{"formula": "ordered Ge₀.₁₂₅Si₀.₈₇₅", "sg": "P4̄m2, #115", "case": "under biaxial strain of +3% in the (001) plane", "xc": "r²SCAN", "E(ε) − E(0) [meV/atom]": 19.42, "direction-averaged in-plane stress σip (positive for tension) [GPa]": 4.934}
{"formula": "half-Heusler LiInGe", "sg": "F-43m", "xc": "LDA", "ΔHf [eV atom⁻¹]": -0.3}
{"formula": "ordered Mg₁.₇₅Zn₀.₂₅Si", "sg": "P4̄3m, #215", "xc": "SevenNet-0 (machine-learned potential)", "cell volume per atom [A^3/atom]": 21}
{"formula": "RbSnScF6", "sg": "P1", "xc": "PET-MAD-S 1.6 (machine-learned potential)", "remark": "doubtful", "bulk modulus B [GPa]": 19}
{"formula": "RhO₂F₆", "sg": "P1̄, #2", "case": "under 4 GPa pressure", "xc": "rVV10", "cell length a [Å]": 4.662, "lattice parameter b [Å]": 4.807, "lattice parameter c [Å]": 4.869, "volumetric mass density [g/cm³]": 3.959, "avg. NN distance rNN [Å]": 1.721, "minimum first-shell coordination distance d_min of Rh [Å]": 1.870}
{"formula": "intermetallic MgYCu₃Ag", "sg": "R3m, #160", "xc": "GGA-PBEsol", "ΔHf [eV atom⁻¹]": -0.2}
{"formula": "ordered TiS₂Br₁.₅Cl₀.₅", "sg": "P1, #1", "case": "at the lattice parameters of Hf₂S₄Br₃Cl", "xc": "SevenNet-0+D3(BJ) (machine-learned potential)", "remark": "without LO-TO splitting", "ω_max(Γ) [1/cm]": 549}
{"formula": "intermetallic SrHfAu₂", "sg": "P4/mmm, #123", "xc": "HSE", "average DOS within approximately ±0.2 eV of the Fermi level [states/eV per atom]": 0.554}
{"formula": "Cs₂PoBrCl₅", "sg": "I4mm, #107", "xc": "GGA-PBEsol", "effective mass of electrons [m_e]": 0.58}
{"formula": "magnesium lead fluoride (MgPbF₆)", "sg": "R3̄, #148", "xc": "DD-r2SCANH", "calculated minimum direct band gap [eV]": 8.671}
{"formula": "intermetallic Rh₅Al₃", "sg": "Cmmm, #65", "xc": "GGA-PBEsol", "ΔHf [eV atom⁻¹]": -0.7}
{"formula": "Nb₄ZnSiC₂", "sg": "P6̄m2, #187", "case": "at the lattice parameters of Nb₄ZnAlC₂", "xc": "HSE", "average DOS within approximately ±0.2 eV of the Fermi level [states/eV per atom]": 0.430}
{"formula": "Si3GeS4Se4", "sg": "Imm2", "xc": "HSE06+D3(BJ)", "ΔHf [eV atom⁻¹]": -0.6}
{"formula": "ordered MgTe₀.₅S₀.₅", "sg": "Cm, #8", "xc": "PET-MAD-S 1.6 (machine-learned potential)", "Γ-point frequency of the computational cell's topmost phonon branch [1/cm]": 333.5, "mixing enthalpy with respect to P63mc MgTe and P63mc MgS [meV/atom]": 52.39}
{"formula": "Rb₅TlC₂O₆F₂", "sg": "Pm, #6", "xc": "SevenNet-0 (machine-learned potential)", "Γ-point frequency of the computational cell's topmost phonon branch [1/cm]": 1410}
{"formula": "Cu6SnWSe4S4", "sg": "Imm2", "case": "+0.8% biaxial strain in the (010) plane", "xc": "r²SCAN", "minimum optical phonon frequency ω_min at the Γ point (imaginary modes negative) [1/cm]": 49.54}
{"formula": "LaAl", "sg": "Pm-3m", "xc": "r²SCAN", "volumetric mass density [g/cm³]": 4.985, "avg. NN distance rNN [Å]": 3.299, "cell length a [Å]": 3.809, "mean distance between the lanthanum site and the 8 closest atoms [Å]": 3.299, "measured": "LaAl (Cmcm): density = 5.145 g/cm³ (X-ray density)"}
{"formula": "intermetallic Ca₂Pt₃Au₃Al₄", "sg": "Cmmm, #65", "xc": "r²SCAN", "cell volume per atom [A^3/atom]": 18}
{"formula": "intermetallic Pd₂PtIn₃", "sg": "P3̄m1, #164", "xc": "r²SCAN", "minimum optical phonon frequency ω_min at the Γ point (imaginary modes negative) [1/cm]": 44.37}
{"formula": "Zn₂GaPN₄", "sg": "I4̄, #82", "xc": "r²SCAN", "hole effective mass (harmonic mean over directions) [m_e]": 1.002}
{"formula": "titanium indium silicide (TiInSi)", "sg": "Cmcm, #63", "xc": "HSE12", "cell volume per atom [A^3/atom]": 17}
{"formula": "intermetallic TaRu", "sg": "Pmmn, #59", "case": "at the lattice parameters of MoRu", "xc": "HSE", "average DOS within approximately ±0.4 eV of the Fermi level [states/eV per atom]": 0.843}
{"formula": "MnAsS4", "sg": "C2/m", "xc": "LDA", "cell volume per atom [A^3/atom]": 18}
{"formula": "Y4Au3Li", "sg": "P4/mmm", "xc": "LDA+SOC", "average DOS within approximately ±0.2 eV of the Fermi level [states/eV per atom]": 0.697}
{"formula": "Na2AuPO4", "sg": "I-42m", "xc": "vdW-DF3-opt1", "calculated minimum direct band gap [eV]": 1.344}
{"formula": "ordered Ba₀.₂₅Ca₀.₇₅AgSn", "sg": "C2, #5", "xc": "GGA-PBEsol", "bulk modulus B [GPa]": 53}
{"formula": "intermetallic Sr₂CaAl", "sg": "P4mm, #99", "xc": "HSE", "cell volume per atom [A^3/atom]": 40}
{"formula": "YLuH₄S₄Cl₂", "sg": "Pm, #6", "xc": "r²SCAN", "remark": "doubtful", "hole effective mass (harmonic mean over directions) [m_e]": 0.901}
{"formula": "Ga₆N₅As", "sg": "P31m, #157", "xc": "SevenNet-0+D3(BJ) (machine-learned potential)", "minimum optical phonon frequency ω_min at the Γ point (imaginary modes negative) [1/cm]": 93.50}
{"formula": "calcium rhodium nickel silicide (CaRhNiSi₂)", "sg": "I4̄m2, #119", "xc": "SevenNet-l3i5 (machine-learned potential)", "minimum optical phonon frequency ω_min at the Γ point (imaginary modes negative) [1/cm]": 145.7}
{"formula": "Ga₃N₂As", "sg": "P3m1, #156", "case": "under biaxial strain of -1% in the (101̄0) plane", "xc": "AM05", "calculated bandgap [eV]": 0.0}
{"formula": "Heusler Co₂FeSn", "xc": "r²SCAN", "net spin moment [μ_B/atom]": 1.5, "measured": "Co2FeSn (Fm-3m): saturation moment per atom = 1.295 μB (film, 5 K, magnetometry)"}